Computed values

FeZn13 in C2/m, +1.6% biaxial strain in the (001) plane; PET-OMAD-S (machine-learned potential); volume 14.0 Å³/atom; vs expt.: unstrained FeZn13 (C2/m): volume = 14.66 Å³/atom (293 K, diffraction)
orthorhombic Al8Cu3Pt in C222, biaxial ε∥ = -1%, (100) plane; DFT-PBEsol; volume 14.7 Å³/atom
orthorhombic HfGeO4 (hafnium germanate) in Pmmm; DFT-PBE; volume 11.4 Å³/atom; vs expt.: HfGeO4 (I41/a): volume = 10.34 Å³/atom (diffraction)
cubic Ir2LiSn in Fm-3m; r2SCAN+rVV10; volume 14.6 Å³/atom
wurtzite magnesium sulphide in P63mc, initial structure: wurtzite; DFT (LDA); volume 22.4 Å³/atom; vs expt.: MgS (Fm-3m): volume = 17.61 Å³/atom (diffraction)
tetragonal CoMnNi6 in P4/mmm, biaxial ε∥ = +1.6%, (001) plane; DFT-PBEsol; volume 10.8 Å³/atom
monoclinic Ag2C4N4S4Zn in C2/c, [100] axis strained uniaxially by -0.75%; PET-OMat-S (machine-learned potential); volume 22.5 Å³/atom; vs expt.: unstrained Ag2C4N4S4Zn (C2/c): volume = 19.50 Å³/atom (178 K, diffraction)
WMoTeSe3 in P1, +2% uniaxial strain along [001]; rVV10 (remark: doubtful: it relaxed to a cell whose proportions differ from the given one's by over 8%); volume 23.0 Å³/atom
rhombohedral Co4Ni2Rh in R3m, biaxial ε∥ = +3%, (0001) plane; DFT-PBE; volume 12.0 Å³/atom
tetragonal CoFe6Pt in P4/mmm, [110] axis strained uniaxially by -1%; EAM (force field); volume 11.5 Å³/atom
NbWS3Te in P3m1; DFT (LDA); volume 19.0 Å³/atom
rhombohedral CCrSiTi in R3m; DFT-PBEsol; volume 11.6 Å³/atom
hexagonal AlBN2 in P-62m, at p = 4 GPa; DFT (LDA); volume 9.8 Å³/atom
monoclinic GeN2OSi in Cc, biaxial ε∥ = -1.5%, (001) plane; PET-OMAD-S (machine-learned potential); volume 12.5 Å³/atom
trigonal CN5Nb5Zr in P3m1, [11-20] axis strained uniaxially by +1%; DFT-PBEsol; volume 10.8 Å³/atom
monoclinic BN3ScY in Pm; DFT-r2SCAN; volume 12.9 Å³/atom
CSi5 in P3m1; DFT-PBEsol; volume 16.6 Å³/atom
trigonal B4MoW in P-3m1, P-3m1-ordered, unlike-pair fraction 14%; MACE-MPA-0 (machine-learned potential); volume 9.3 Å³/atom
rhombohedral GeS4Sb2 in R3m; r2SCAN+rVV10; volume 23.3 Å³/atom
trigonal Mo7N8Ru in P-3m1, biaxial ε∥ = -0.5%, (0001) plane; DFT-PBEsol; volume 9.7 Å³/atom
CuPt-ordered AsGa2P in R3m; DFT-r2SCAN; volume 21.4 Å³/atom
trigonal CoNiTe2 in P-3m1, [0001] axis strained uniaxially by -2%; DFT-PBE; volume 17.9 Å³/atom
monoclinic Al3InO6 in Cm; DFT-PBEsol; volume 10.6 Å³/atom
trigonal Al2NP in P3m1, biaxial ε∥ = -3%, (0001) plane; optB88-vdW; volume 14.6 Å³/atom
orthorhombic KLaSi4 in Pmmm; PET-OMat-S (machine-learned potential); volume 26.4 Å³/atom
RuO2 in I41/amd; MACE-MPA-0 (machine-learned potential); volume 12.5 Å³/atom; vs expt.: RuO2 (P42/mnm): volume = 10.46 Å³/atom (diffraction)
orthorhombic Mn2Ti2VZn3 in Amm2; MACE-MPA-0 (machine-learned potential); volume 14.3 Å³/atom
triclinic CaCo2O8Si2 in P1; PBE+U; volume 14.4 Å³/atom
tetragonal In (indium) in I4/mmm; DFT-PBEsol; volume 25.5 Å³/atom; vs expt.: volume = 26.14 Å³/atom (diffraction)
cinnabar (mercuric sulfide), biaxial ε∥ = -3%, (0001) plane; PET-OMat-S+D3(BJ) (machine-learned potential); volume 22.8 Å³/atom; vs expt.: unstrained HgS (P3221): volume = 23.55 Å³/atom (diffraction)
monoclinic Ge3Ni4Si in Cm; MACE-MPA-0 (machine-learned potential); volume 13.3 Å³/atom
orthorhombic HfO8Ti3 in C222; SevenNet-0+D3(BJ) (machine-learned potential); volume 12.2 Å³/atom